DFT results

Task: estimate the PBEsol+SOC result for MnCo2Pt5Ni2 [P2/m, no. 10].
Answer: magnetic moment 1.01 μB per atom

Q: What does EAM (force field) give for Fe4PtPd3 [P4/mmm, no. 123]?
A: The volume per atom is 13.2 Å3/atom.

Q: What does DFT (r2SCAN) give for Mn3NP [Cmcm, no. 63] (no spin) (remark: doubtful)?
A: The b-axis length is 9.708 angstrom.

Task: estimate the PET-MAD-S 1.6+D3(BJ) (machine-learned potential) result for GeBi6Te10 [R-3m, no. 166] (-1.2% biaxial strain in the (0001) plane).
Answer: volume per atom 33.5 Å3/atom

Experiment gives InGaZnO4 (R-3m) a band gap of 3.27 eV (powder, optical gap).
Q: What does r2SCAN+D4 give for IGZO [R3m, no. 160]?
A: The calculated min. direct gap is 1.721 eV.

Task: estimate the DFT (r2SCAN) result for CrNi2Al3 [P4/mmm, no. 123] (-2% biaxial strain in the (001) plane) (remark: not the ground state).
Answer: volume per atom 12.3 Å3/atom

Q: What does DD-RSH-CAM give for K4Cu2AsSb [Amm2, no. 38] (-3% uniaxial strain along [100])?
A: The calculated min. direct gap is 2.267 eV.

Q: What does DFT (r2SCAN) give for Ni3In2Bi [P6/mmm, no. 191] (+0.75% biaxial strain in the (0001) plane)?
A: The volume per atom is 17.9 Å3/atom.

Q: What does DFT (PBEsol) give for Sc6FeAg2 [Amm2] (+1.6% biaxial strain in the (010) plane)?
A: The longest Fe–neighbour distance in the first coordination sphere is 2.848 angstrom and the out-of-plane strain normal to (010) is -2.552 %.

Q: What does SevenNet-0 (machine-learned potential) give for Pd6InGe [Fmmm, no. 69]?
A: The volume per atom is 16.0 Å3/atom.

Q: What does WC give for In4NP2As [P3m1, no. 156]?
A: The formation energy from the elements is -0.05 eV per atom.

Q: What does WC give for YPd2Sn2 [I4/mmm, no. 139] (remark: doubtful: it includes the strain energy of another functional's geometry)?
A: The formation energy from the elements is -0.66 eV per atom.